DFT results

According to PET-MAD-S 1.6 (machine-learned potential), monoclinic CN<sub>3</sub>Nb<sub>2</sub>Ta<sub>2</sub> (Cm, no. 8) (ε_[100] = +3%, uniaxial) has an energy relative to the unstrained cell of 7.708 meV/atom and a uniaxial stress, positive in tension of 7.466 GPa.
At the GGA-PBE level, ReTaS2Te2 (P-6m2) shows a density of states within about 0.2 eV of the Fermi level of 1.036 states/eV per atom.
According to vdW-DF-cx, orthorhombic Ge<sub>2</sub>HfO<sub>8</sub>Ti (C222, no. 21) (remark: doubtful: it includes the strain energy of another functional's geometry) has a formation energy of -2.5 eV/atom.
At the GGA-PBE level, hexagonal CTi (P6<sub>3</sub>/mmc, no. 194) (remark: doubtful: it includes the strain energy of another functional's geometry) shows a formation energy of -0.3 eV/atom. In experiments on CTi (Fm-3m), the formation enthalpy is -186 kJ/mol (298 K, calorimetry).